{"compound": "rhodium", "method": "optB86b-vdW", "volume [Å³ per atom]": 13.7, "experiment": "volume = 13.75 Å³/atom (diffraction)"}
{"compound": "MoWSi4", "space_group": "P4/mmm", "method": "LDA", "volume [Å³ per atom]": 13.1}
{"compound": "Sn3MgO4", "space_group": "Amm2", "method": "MACE-MPA-0+D3(BJ) (machine-learned potential)", "volume [Å³ per atom]": 17.5}
{"compound": "TiW2", "space_group": "C2/m", "method": "EAM (force field)", "volume [Å³ per atom]": 16.5}
{"compound": "Hf2CdCuO6", "space_group": "R3", "method": "GGA-PBEsol", "volume [Å³ per atom]": 12.0}
{"compound": "TiFeSb4", "space_group": "I422", "method": "SevenNet-l3i5 (machine-learned potential)", "volume [Å³ per atom]": 20.3}
{"compound": "In2PAs", "space_group": "P3m1", "method": "GGA-PBE", "volume [Å³ per atom]": 28.0}
{"compound": "Si4Sn3Ge", "space_group": "P-43m", "method": "PET-OMAD-S (machine-learned potential)", "volume [Å³ per atom]": 25.4}
{"compound": "LaAsTe", "space_group": "Pnma", "method": "r²SCAN", "volume [Å³ per atom]": 28.9, "experiment": "volume = 28.05 Å³/atom (153 K, diffraction)"}
{"compound": "VInC2", "space_group": "R3m", "method": "PET-OMat-S (machine-learned potential)", "volume [Å³ per atom]": 14.1}
{"compound": "diiron phosphide", "space_group": "P-62m", "method": "PET-OMat-S (machine-learned potential)", "volume [Å³ per atom]": 11.0, "experiment": "volume = 11.42 Å³/atom (85 K, diffraction)"}
{"compound": "SnCdNa2Te4", "space_group": "I-42m", "method": "PET-OMAD-S (machine-learned potential)", "volume [Å³ per atom]": 29.7}